Compound	Space group	Case	Theory	Remark	Highest phonon wavenumber at q = 0 (without LO–TO splitting) [1/cm]	measured
wurtzite LiF	-	(11-20) biaxial strain, ε = +1%	PBEsol	without LO-TO splitting	531	unstrained LiF (Fm-3m): highest zone-centre phonon = 305.2 cm⁻¹
B2 ScAl	#221	-	PBE	without LO-TO splitting	283	-